BaWSiN4 (space group I-4, #82) was studied in HSE06, where its volume equals 18 Å³ per atom. Within r2SCAN, LuCo2PH (space group Cmcm, #63) is found to have a formation energy of -0.7 eV per atom. LuAsTe (space group P4/nmm) was studied in PBE, where its volume equals 24 Å³ per atom. Within r2SCAN, MgMn2S3 (space group P6_3/mcm, #193) is found to have a formation energy of -1.3 eV per atom. K2Mo3O10 (space group C2/c, #15) was studied in DD-r²SCANH with spin-orbit coupling, where its excess of the least direct gap over the band gap by DD-r2SCANH equals 0.00 eV. Within r2SCAN, TiOsSi (space group P-62m) is found to have a density of 10.28 g/cm³, an energy above competing phases of 49 meV/atom, a cohesive energy of 6.62 eV/atom and a states at Fermi level of 0.59 per eV per atom. Within r²SCAN+U, CoFeCrO4 (space group Imma, #74) is found to have a density of 5.26 g/cm³. Cu2CdSiS4 (space group I-42m) was studied in r²SCAN+rVV10, where its formation energy equals -0.6 eV per atom. Within r²SCANh, BaThO3 (space group Imma) is found to have a volume of 18 Å³ per atom. As measured, BaThO3 (Pm-3m) has a volume of 17.98 Å³/atom (diffraction). BaNi2Ge2 (space group C2/m) was studied in r²SCAN+rVV10, where its volume equals 20 Å³ per atom. KNaS (space group Fddd, #70) was studied in HSEsol, where its computed least direct gap equals 3.36 eV and its density equals 1.88 g/cm³. Within r2SCAN, La2Cd3Pb3 (space group Pmmm, #47) is found to have a formation energy of -0.5 eV per atom. Within HSEsol, wurtzite MgSe (space group P6_3mc, #186) is found to have a formation energy of -1.4 eV per atom. Measurements on MgSe (NaCl type (B1), Fm-3m) find a formation enthalpy of -272 kJ/mol (298 K). Within r2SCAN, Li3V2B6 (space group P-6m2, #187) is found to have a net magnetic moment of 0.0 μB per atom. Pu2Pt3Si5 (space group Ibam, #72) was studied in r2SCAN, where its computed band gap equals 0.0 eV. Within r2SCAN, Li2SiN2 (space group I-42d, #122) is found to have a density of 2.57 g/cm³, an energy above competing phases of 47 meV/atom and a cohesive energy of 4.55 eV/atom.